DFT results

Measurements on SrSe (Fm-3m) find a band gap of 3.81 eV (NaCl structure, 2 K, indirect, X-Gamma). HSE06 hybrid DFT gives rock-salt SrSe [Fm-3m] a calculated energy band gap of 3.10 eV.
In experiments on CuI (F-43m), the band gap is 3.1 eV (zincblende). HSE06 hybrid DFT gives gamma-CuI [F-43m] a calculated energy band gap of 2.72 eV.
r2SCAN meta-GGA gives TiCo2Ni [No. 123] a calculated energy band gap of 0.00 eV.
In experiments on Li2GeO3 (Cmc21), the optical gap is 6.0 eV. PBE0 predicts that Li2GeO3 [No. 36] has a calculated energy band gap of 6.45 eV.
optB86b-vdW predicts that TlBiCl6 [No. 5] has a calculated energy band gap of 1.90 eV.
HSE06 hybrid DFT gives Ca2MgSb2 [No. 62] a calculated energy band gap of 0.83 eV.
r2SCAN meta-GGA predicts that LaIr2Sn2 [No. 129] has a calculated energy band gap of 0.00 eV.
HSE06 hybrid DFT gives tetragonal BaSnF4 a calculated energy band gap of 4.40 eV.
r2SCAN meta-GGA predicts that LiMo2Ni6 [Immm] has a calculated energy band gap of 0.00 eV.
HSE06 hybrid DFT predicts that RbPbBr3 [No. 63] has a calculated energy band gap of 3.56 eV.
As measured, BeTe (F-43m) has a band gap of 2.8 eV (indirect). HSE06 hybrid DFT gives wurtzite BeTe a calculated energy band gap of 2.89 eV.
HSE06 hybrid DFT predicts that NbSBr [No. 44] has a calculated energy band gap of 0.90 eV.
DFT (PBE) predicts that Cs2Ba5Au10Sn2 [No. 166] has a calculated energy band gap of 0.00 eV.
Experiment gives Li4SnS4 (orthorhombic, Pnma) a band gap of 3.54 eV. HSE06 hybrid DFT gives Li4SnS4 [I222] a calculated energy band gap of 2.69 eV.
HSE06 hybrid DFT predicts that GaTeCl [No. 58] has a calculated energy band gap of 3.03 eV.
r2SCAN meta-GGA predicts that ScNiP [No. 187] has a calculated energy band gap of 0.00 eV.
DD-r2SCANH with spin-orbit coupling gives KCuSe [No. 194] a calculated energy band gap of 1.57 eV.
HSE06 hybrid DFT gives KNaMg2Cl6 [No. 146] a calculated energy band gap of 6.32 eV.
HSE06 hybrid DFT predicts that CuHg2AlTe4 [No. 121] has a calculated energy band gap of 0.98 eV.
HSE06 hybrid DFT predicts that Rb2SnO2 [No. 14] has a calculated energy band gap of 2.60 eV.
HSE06 hybrid DFT predicts that HgAs2O6 [No. 162] has a calculated energy band gap of 2.64 eV.
HSE06 hybrid DFT gives SnO(SO4) [C2/c] a calculated energy band gap of 4.94 eV.
Measurements on CuGaS2 (I-42d) find a band gap of 2.33 eV. HSE06 hybrid DFT predicts that chalcopyrite CuGaS2 [I-42d] has a calculated energy band gap of 2.15 eV.
Experimentally, Sm2O3 (cubic, Ia-3) has a band gap of 5.0 eV. HSE06 hybrid DFT gives hexagonal Sm2O3 [No. 164] (remark: 4f levels left out) a calculated energy band gap of 5.48 eV.
r2SCAN meta-GGA gives LuMn2Si2 [No. 139] a calculated energy band gap of 0.00 eV.
HSE06 hybrid DFT predicts that Lu5ScGa10O24 [No. 5] has a calculated energy band gap of 4.69 eV.
r2SCAN+rVV10 gives Lu2Te3 [No. 70] a calculated energy band gap of 0.78 eV.
HSE06 hybrid DFT predicts that BiBr3 [C2/m] has a calculated energy band gap of 3.45 eV.
HSE06 hybrid DFT gives SnF2 [No. 225] a calculated energy band gap of 4.36 eV.
HSE06 hybrid DFT predicts that Sr3AlP3 [Cmce] has a calculated energy band gap of 1.81 eV.
HSE06 hybrid DFT predicts that Cs2CuNbTe4 [C2] has a calculated energy band gap of 1.56 eV.
HSE06 hybrid DFT gives MgZn2S3 [Cmc21] a calculated energy band gap of 3.88 eV.